First-principles data

Within GGA-PBEsol, Cu2 O5 Sc2 [Pna2_1] is found to have a V/N of 11.1 Å^3/atom. In the lab, it shows a volume of 11.26 Å³/atom (diffraction).

Within r²SCAN, O6 Sn2 Ti1 [Pbcn] is found to have a V/N of 11.3 Å^3/atom.

Within r²SCAN, O4 Pb1 Zr1 [P2/c] is found to have a V/N of 13.2 Å^3/atom.

Within HSE, Cu1 Ge1 O4 Zn1 [Imma] is found to have a V/N of 10.4 Å^3/atom.

Li11 N36 Ti24 [P2/m] was studied in r²SCAN, where its V/N equals 9.8 Å^3/atom.

Ag1 Np1 O4 [R-3m] was studied in r²SCAN, where its V/N equals 12.9 Å^3/atom.

Within r²SCAN, monoclinic Y2MoO6 is found to have a V/N of 12.8 Å^3/atom. As measured, Y2MoO6 (C2/c) has a volume of 12.70 Å³/atom (diffraction).

Cs3 Se5 V1 Zn1 [C2/m] was studied in r2SCAN+rVV10, where its V/N equals 34.9 Å^3/atom.

Within r²SCAN, Ge3 U5 [I4/mcm] (no spin) is found to have a V/N of 20.8 Å^3/atom. In the lab, Ge3 U5 (P63/mcm) shows a volume of 23.05 Å³/atom (diffraction).

Cu1 Li1 Mg1 S4 Si1 [I-4] was studied in r²SCAN, where its V/N equals 19.4 Å^3/atom.

Within r²SCAN, Be3 N3 Nb1 [P-6m2] is found to have a V/N of 7.9 Å^3/atom.

Ga1 Sb1 Te1 Zn1 [Pmm2] (no spin) was studied in r2SCAN+rVV10, where its V/N equals 28.3 Å^3/atom.